{"formula": "Ge2STe", "sg": "Cm", "case": "-2.25% biaxial strain in the (100) plane, other dimensions held", "xc": "PBE0@PBE", "remark": "doubtful: the step to a band edge, which was taken from another method's bands, may not hold here", "calculated smallest direct gap [eV]": 1.015}
{"formula": "Ag2PbSnSe4", "sg": "I-4", "xc": "PBE+D3(BJ)", "calculated smallest direct gap [eV]": 1.042}
{"formula": "SnHfCd2O6", "sg": "P4/m, tetragonal", "xc": "DFT (PBEsol)", "calculated smallest direct gap [eV]": 1.322}
{"formula": "YB3O6", "sg": "Ibam, orthorhombic", "case": "+2.4% biaxial strain in the (100) plane, other dimensions held", "xc": "r2SCAN+SOC", "calculated smallest direct gap [eV]": 5.605}
{"formula": "Al2ScInO6", "sg": "P21/c, monoclinic", "case": "+1% biaxial strain in the (001) plane", "xc": "DFT (PBE)", "calculated smallest direct gap [eV]": 1.813}
{"formula": "Ge3Br2I4", "sg": "P-3m1, trigonal", "xc": "HSE06@PBE", "calculated smallest direct gap [eV]": 1.928}
{"formula": "SnCsIBr2 perovskite", "sg": "P4/mmm, tetragonal", "case": "+2% uniaxial strain along [110], other dimensions held", "xc": "B3LYP", "calculated smallest direct gap [eV]": 1.630, "experiment": "unstrained SnCsIBr2 (alloy, Pm-3m): band gap = 1.65 eV (optical absorption onset)"}
{"formula": "BiSbS3", "sg": "Cm, monoclinic", "xc": "hybrid DFT (HSE06)", "calculated smallest direct gap [eV]": 1.175}
{"formula": "MoSSe", "case": "freestanding sheet, +1.6% uniaxial strain in its plane, at right angles to a shortest lattice vector", "xc": "GFN1-xTB (tight binding)", "calculated smallest direct gap [eV]": 1.296}
{"formula": "Zr2Au2Cs2PN3", "sg": "Fmm2, orthorhombic", "xc": "HSE06@PBE", "calculated smallest direct gap [eV]": 1.238}
{"formula": "NbTaMgO6", "sg": "P-421m, tetragonal", "case": "-3.6% biaxial strain in the (001) plane, other dimensions held", "xc": "PBE0@PBE", "calculated smallest direct gap [eV]": 5.425}
{"formula": "BaAl2SnO6", "sg": "R32", "case": "at 7.5 GPa", "xc": "DFT (PBEsol)", "calculated smallest direct gap [eV]": 0.305}
{"formula": "ZrHfO4", "sg": "P-4m2, tetragonal", "case": "+0.5% biaxial strain in the (110) plane", "xc": "PBE0", "calculated smallest direct gap [eV]": 6.716}
{"formula": "Mg2CdZnO4", "sg": "P3m1", "case": "+3.6% biaxial strain in the (11-20) plane, other dimensions held", "xc": "HSE06@PBE", "calculated smallest direct gap [eV]": 2.013}
{"formula": "cubic TiPbO3", "sg": "Pm-3m, cubic", "xc": "HSEsol", "calculated smallest direct gap [eV]": 2.717}
{"formula": "ZnO", "sg": "F-43m", "xc": "GW (G₀W₀@PBE)", "calculated smallest direct gap [eV]": 1.701, "experiment": "band gap = 3.27 eV (zinc blende)"}